{"compound": "hexagonal InScEr", "space_group": "P6_3/mmc", "method": "r2SCAN", "remark": "4f moments left out", "maximum local magnetic moment [Bohr magnetons]": 0.26, "μ0M [T]": 0.12, "absolute spin polarisation at the Fermi level [%]": 63, "lowest energy among non-FM spin configurations, referenced to FM [meV per magnetic atom]": 8}
{"compound": "hexagonal Sn6Mn6Hf", "space_group": "P6/mmm", "method": "r2SCAN", "maximum local magnetic moment [Bohr magnetons]": 3.59, "μ0M [T]": 0.00, "absolute spin polarisation at the Fermi level [%]": 0.00, "lowest energy among non-FM spin configurations, referenced to FM [meV per magnetic atom]": -29, "measured": "ordered moment = 2.18 μB (powder, for Mn, 2 K, neutron diffraction)"}